First-principles data

Formula; Symmetry; System; Functional; Remark; Result; experiment
Cu2Sb; P4/nmm; -; LDA; -; volume 15.3 Å3/atom; volume 16.28 Å³/atom (diffraction)
BeMgNa₂H₆; Fm3̄m; -; r2SCAN; -; volume 9.1 Å3/atom; -
AuMg (B₂) (Mg richness: 0.8); -; -; Quantum ESPRESSO (PBE, unrelaxed); -; "mean specific surface energy 0.821 J/m2; area fraction of the dominant facets 90.2 %; mean work function ⟨φ⟩ 4.06 eV"; -
GaP with 10^18.25 magnesium dopant atoms per cubic centimetre, synthesized at 850 °C with the anion share set to 0.7; -; -; our DFT code (r2SCAN); -; "log10 of the hole concentration in cm⁻³ 18.15; thermal ionisation energy of the acceptor 0.0392 eV; compensating charge density (log10 of the value in cm⁻³) 12.98; dopant supersaturation -0.289 eV"; -
(101̄1)-oriented CuNiLa surface; P6̄m2; -; RPBE; -; nitrogen adsorption energy calculated with the RPBE functional -0.63 eV; -
ReSbO₆; R3̄; start: HSE06; GW (G₀W₀@HSE06); -; calculated band gap 3.37 eV; -
(112̄0)-oriented hcp Y surface; P6₃/mmc; -; r2SCAN; -; WF 3.01 eV; Y (P63/mmc): work function 3.1 eV (photoelectric measurement)
SnPbRbTe₂Cl; Pmn2₁; -; HSE06; -; volume 35.6 Å3/atom; -
GaSb with 10^18.82 zinc dopant atoms per cubic centimetre, synthesized at 700 °C with the anion share set to 0.4; -; -; VASP (PBEsol with hybrid band edges); -; "log10 of the hole concentration in cm⁻³ 18.94; compensating charge density (log10 of the value in cm⁻³) 15.75; base-10 logarithm of the equilibrium solubility in cm⁻³ 20.29; dopant supersaturation -0.641 eV"; -
10-micron film of diamond-structure carbon containing 5 × 10¹⁵ dopants per cm³; -; -; VASP (PBE); -; "reverse breakdown voltage V_BR 1850 V; v_drift of electrons at breakdown 1.66 10⁷ cm/s; hole impact ionization threshold energy 6.28 eV"; -
TiLi₄S₄; I4̄; -; HSE06; -; calculated smallest direct band-gap energy E_g,dir 2.77 eV; -
AcCuSi3; I4mm; (100) surface; r2SCAN; -; WF 3.76 eV; -
SrO2; I4/mmm; -; r2SCAN; -; "crystallographic density D_x 4.76 g cm⁻³; formation energy with respect to competing phases 9 meV per atom; cohesive energy per atom 4.58 eV atom⁻¹"; density 4.78 g/cm³
γ-In2S3; P-3m1; -; r2SCAN+rVV10; -; E_f -0.74 eV atom⁻¹; In2S3 (I41/amd): formation enthalpy -355.6 kJ/mol (298 K)
Na₈O₁₀P₂; P1̄; -; r2SCAN; -; "self-trapping energy for holes 1.83 eV; hole polaron level above the VBM 3.73 eV"; -
(112̄0)-oriented NiAs-type TiSe surface; -; -; PBE; -; WF 3.84 eV; -
GaP with 4×10¹⁶ cm⁻³ Mg at −0.4% strain; -; -; effective-mass theory with HSE06 parameters and dopant level, in ionisation statistics; -; carrier freeze-out temperature 139 K; -
(112̄0)-oriented AlGaLa₂O₆ surface; R3̄; against: InP; r2SCAN; -; "semilocal ionisation potential IP = E_vac − E_V 6.75 eV; electron affinity E_ea calculated with a semilocal XC functional 2.02 eV"; -
Mo₂SmKO₈; I4̄; -; HSE06; 4f levels left out; calculated smallest direct band-gap energy E_g,dir 4.91 eV; -
GaCoZr; P6̄2m; -; r2SCAN; -; "crystallographic density D_x 7.86 g cm⁻³; formation energy with respect to competing phases 5 meV per atom; cohesive energy per atom 4.94 eV atom⁻¹; N(E_F) 0.60 per eV per atom"; -
(101)-oriented VRh₂Te₄ surface; C2/m; -; RPBE; -; RPBE-calculated adsorption energy E_ads for CO -0.79 eV; -
(101̄4)-oriented TaAg₂SbO₆ surface; R3̄; -; r2SCAN+rVV10; -; surface energy σ 1.41 J/m2; -
Cu₃Ga/Ru(0001) under −1% strain at 300 °C and 10000 Pa; -; -; RPBE; -; "minimum exchange energy with the second layer 1.40 eV; activation barrier for the O + H reaction 1.17 eV"; -
Ra3Pd8; C2/m; -; BEEF-vdW; -; E_f -0.42 eV atom⁻¹; -